Calculated properties

LaAg2Al2 (I4/mmm, no. 139) was studied in r²SCAN, where its ρab (phonon-limited, 300 K) equals 21.07 micro-ohm cm, its phonon contribution to the c-axis resistivity at 300 K equals 14.96 micro-ohm cm, its EPC constant λ equals 0.428 and its mean free path of electrons at 300 K equals 7.248 nm.
Within r²SCAN+rVV10, L12 TiPd3 (Pm-3m) (-0.75% biaxial strain in the (111) plane) is found to have a V/N of 14.5 Å³/atom. As measured, unstrained TiPd3 (Pm-3m) has a volume of 13.94 Å³/atom (diffraction).
CsCoS2 (Immm, no. 71) (-1.2% uniaxial deformation along [001]) was studied in PBEsol+DMFT, where its maximum PM-phase persistent d-shell moment equals 0.685 Bohr magnetons, its max. instantaneous d moment equals 1.669 Bohr magnetons and its effective mass enhancement equals 1.653.
Within r²SCAN, Au6Bi3Te2Se (Cm) is found to have a Debye temperature ΘD from the average sound velocity of 137.0 K.
Within r²SCAN, ordered Hf0.5Zr0.5O2 (Pc, no. 7) is found to have a V/N of 11.7 Å³/atom.
Within PET-OMat-S (machine-learned potential), ZnSnBi2 (I-42d, no. 122) (-1.5% uniaxial deformation along [001]) is found to have a V/N of 36.2 Å³/atom.
Cs2MgC2O6 (R-3m, no. 166) was studied in HSE06, where its formation enthalpy equals -1.92 eV/atom.
Within PET-OMat-S (machine-learned potential), BeAg2GeSe4 (I-42m, no. 121) is found to have a formation enthalpy of -0.30 eV/atom.
Cs2SrOsO6 (Fm-3m, no. 225) was studied in HSE06, where its formation enthalpy equals -1.56 eV/atom.
HgTa2O6 (Imm2, no. 44) was studied in GAM, where its formation enthalpy equals -1.85 eV/atom.
Within r²SCAN, SnPbAuBr7 (P1, no. 1) is found to have a V/N of 32.8 Å³/atom.
Within r²SCAN, MgCd2S2Te (Imm2, no. 44) is found to have an average high-frequency dielectric constant of 5.418 and a n_avg (long-wavelength limit, mean over directions) of 2.328.
Within vdW-DF-C09, Pt3Rh (Pm-3m, no. 221) (remark: without LO-TO splitting) is found to have a highest-frequency Γ mode without LO–TO splitting of 215 cm⁻¹.
Within HISS, LuScSe2 (R3m) is found to have a theoretical bandgap of 0.00 eV.
Lu2InSn3O6 (C2/m, no. 12) was studied in r²SCAN+SOC, where its V/N equals 16.3 Å³/atom.
Within HSE06, Cu3Al3SiSe8 (P-4, no. 81) (remark: without LO-TO splitting) is found to have a highest-frequency Γ mode without LO–TO splitting of 442 cm⁻¹.